Simulation summary

orthorhombic CoRhFe₂ [#65] (biaxially strained by +1.5% in the (100) plane, cell otherwise fixed) was studied in DFT (PBE), where its calculated band gap equals 0.0 eV. Within rev-vdW-DF2, VSn2S5Se [P3m1] (-2.4% uniaxial strain along [1-100]) is found to have a volume of 21 Å³/atom. Within DFT (r2SCAN), Li2ClBr [P3m1] (-1% biaxial strain in the (0001) plane) is found to have a volume of 22 Å³/atom. Within DFT (PBEsol), trigonal CdPbTe₂ [#156] (remark: doubtful) is found to have a hole mass (harmonic mean over directions) of 0.475 m_e. Within DFT (r2SCAN), TaNb5As3P3 [Cm] is found to have a volume of 17 Å³/atom. monoclinic Si₂GeC [#8] (+1% strain applied along the [010] axis) was studied in DFT (PBE), where its density of states within about 0.2 eV of the Fermi level equals 0.144 states/eV per atom. Within optB88-vdW, a 2D sheet of Sn₃S₂Se₄ is found to have a hole mass (harmonic mean over directions) of 0.449 m_e. orthorhombic TaSiCSn [#25] (under an applied pressure of 7.5 GPa) was studied in DFT (r2SCAN), where its lattice constant a equals 2.929 Å, its lattice constant b equals 3.013 Å, its lattice constant c equals 7.251 Å, its density equals 8.815 g/cm³, its mean distance to the nearest neighbour equals 2.109 Å and its shortest distance from Ta to its first shell of neighbours equals 2.656 Å. Within revPBE+D3(BJ), rock salt indium monoarsenide is found to have a volume of 23 Å³/atom. In the lab, InAs (F-43m) shows a volume of 27.79 Å³/atom (diffraction). Within DFT (PBEsol), monoclinic Al₇Cu [#12] (under an applied pressure of 3 GPa) is found to have a longest distance from Cu to its first shell of neighbours of 2.779 Å and a change in volume of -3.045 %. orthorhombic germanium(II) fluoride (GeF₂) [#62] was studied in SevenNet-l3i5 (machine-learned potential), where its volume equals 16 Å³/atom. As measured, GeF2 (P212121) has a volume of 16.73 Å³/atom (diffraction). Within DFT (PBE), orthorhombic Ge₂SSe [#31] (shear strain of +3.6% between the [100] and [001] directions) is found to have a calculated smallest direct gap of 1.142 eV. In the lab, unstrained Ge2SSe (alloy, Pnma) shows a smallest direct gap of 1.38 eV (polarised absorption and photoreflectance).